Task: estimate the r²SCAN result for YGe3 in Cmcm (+2% axial strain in the [010] direction).
Answer: lowest Γ-point phonon frequency excluding acoustic modes (imaginary reported as negative) 61.15 cm-1

Task: estimate the r²SCAN result for rhombohedral barium titanate in R3m (+1.5% axial strain in the [11-20] direction).
Answer: lowest Γ-point phonon frequency excluding acoustic modes (imaginary reported as negative) 73.18 cm-1, isotropic average of the lattice thermal conductivity tensor at 300 K 5.596 W m-1 K-1, κ_lat ⊥ c at 300 K 5.658 W m-1 K-1, κph ∥ c at 300 K 5.471 W m-1 K-1 and isotopically pure lattice thermal conductivity κ_pure at 300 K, averaged over x, y and z 5.617 W m-1 K-1
As measured, unstrained BaTiO3 (P4mm) has a thermal conductivity of 6 W/(m K) (300 K), a thermal conductivity of 5.5 W/(m K) (in the basal plane, 300 K, steady state) and a thermal conductivity of 4 W/(m K) (along c, 300 K, steady state).

Task: estimate the GGA-PBEsol result for NaAlTe2 in R-3m.
Answer: lowest Γ-point phonon frequency excluding acoustic modes (imaginary reported as negative) 74.90 cm-1

Task: estimate the GGA-PBEsol result for Zr2AlC in R-3m.
Answer: lowest Γ-point phonon frequency excluding acoustic modes (imaginary reported as negative) 174.1 cm-1

Q: What does LDA give for Sn3Si2Ge in Imm2 (biaxially strained by -1.5% in the (001) plane, cell otherwise fixed)?
A: The lowest Γ-point phonon frequency excluding acoustic modes (imaginary reported as negative) is 61.56 cm-1.

Q: What does r²SCAN give for BaPtGe3 in I4mm?
A: The lowest Γ-point phonon frequency excluding acoustic modes (imaginary reported as negative) is 95.57 cm-1.

Q: What does r²SCAN+D3(BJ) give for LaIrH6 in R-3m ((11-20) in-plane biaxial strain of +1.2%)?
A: The lowest Γ-point phonon frequency excluding acoustic modes (imaginary reported as negative) is 70.01 cm-1, the mean electronic dielectric constant ε∞ is 6.157 and the n_avg (long-wavelength limit, mean over directions) is 2.481.

Q: What does r²SCAN give for CoCu8 in I4/mmm?
A: The lowest Γ-point phonon frequency excluding acoustic modes (imaginary reported as negative) is 143.7 cm-1.

Q: What does GGA-PBEsol give for RbCa2Cl5 in Immm (at 6 GPa)?
A: The lowest Γ-point phonon frequency excluding acoustic modes (imaginary reported as negative) is 84.41 cm-1, the mean electronic dielectric constant ε∞ is 3.297 and the n_avg (long-wavelength limit, mean over directions) is 1.816.

Q: What does GGA-PBEsol give for CaB2SiO6 in R-3?
A: The lowest Γ-point phonon frequency excluding acoustic modes (imaginary reported as negative) is 189.8 cm-1, the mean electronic dielectric constant ε∞ is 3.186, the n_avg (long-wavelength limit, mean over directions) is 1.785 and the optical birefringence (extraordinary minus ordinary) is -0.101.

Task: estimate the BLYP result for InP (indium phosphide) in P42/mnm.
Answer: lowest Γ-point phonon frequency excluding acoustic modes (imaginary reported as negative) 28.10 cm-1

Q: What does GGA-PBEsol give for Au2HfCl2Br4 in C2/m (using the Tl2HfCl2Br4 cell parameters)?
A: The lowest Γ-point phonon frequency excluding acoustic modes (imaginary reported as negative) is -66.63 cm-1.

Q: What does HSE give for t-lanthanum vanadate?
A: The lowest Γ-point phonon frequency excluding acoustic modes (imaginary reported as negative) is 97.44 cm-1.

Q: What does GGA-PBEsol give for InAl2N3 in P-3m1 (at 1.5 GPa)?
A: The lowest Γ-point phonon frequency excluding acoustic modes (imaginary reported as negative) is 156.8 cm-1, the isotropic average of the lattice thermal conductivity tensor at 300 K is 15.60 W m-1 K-1, the κ_lat ⊥ c at 300 K is 16.65 W m-1 K-1, the κph ∥ c at 300 K is 13.50 W m-1 K-1 and the isotopically pure lattice thermal conductivity κ_pure at 300 K, averaged over x, y and z is 15.62 W m-1 K-1.

Task: estimate the PET-OMAD-S (machine-learned potential) result for MgZr2Ir3 in P4/mmm.
Answer: lowest Γ-point phonon frequency excluding acoustic modes (imaginary reported as negative) 80.39 cm-1

Task: estimate the HSE result for MgZr2Au3 in P4/mmm.
Answer: lowest Γ-point phonon frequency excluding acoustic modes (imaginary reported as negative) 56.21 cm-1

Task: estimate the BEEF-vdW result for MgTaNi2 in Fm-3m.
Answer: lowest Γ-point phonon frequency excluding acoustic modes (imaginary reported as negative) 127.3 cm-1

Task: estimate the MACE-MPA-0+D3(BJ) (machine-learned potential) result for HgPtCl6 in C2/m.
Answer: lowest Γ-point phonon frequency excluding acoustic modes (imaginary reported as negative) 15.41 cm-1

Q: What does HSE give for IrRhAgGa in F-43m?
A: The lowest Γ-point phonon frequency excluding acoustic modes (imaginary reported as negative) is 136.8 cm-1.

Task: estimate the GGA-PBEsol result for Ge8S3SeTe4 in R-3m.
Answer: lowest Γ-point phonon frequency excluding acoustic modes (imaginary reported as negative) -108.7 cm-1

Task: estimate the HSE result for WPt8 in I4/mmm.
Answer: lowest Γ-point phonon frequency excluding acoustic modes (imaginary reported as negative) 82.06 cm-1

Task: estimate the GGA-PBEsol result for In2Ga4PAs5 in P3m1.
Answer: lowest Γ-point phonon frequency excluding acoustic modes (imaginary reported as negative) 33.33 cm-1

Q: What does r²SCAN give for Ti4PAsBiSb in P2/m (biaxially strained by +3% in the (001) plane, cell otherwise fixed)?
A: The lowest Γ-point phonon frequency excluding acoustic modes (imaginary reported as negative) is 61.81 cm-1.

Task: estimate the r²SCAN result for Cu2Ga3 in P-3m1 (+2.25% uniaxial strain along [0001]).
Answer: lowest Γ-point phonon frequency excluding acoustic modes (imaginary reported as negative) 85.43 cm-1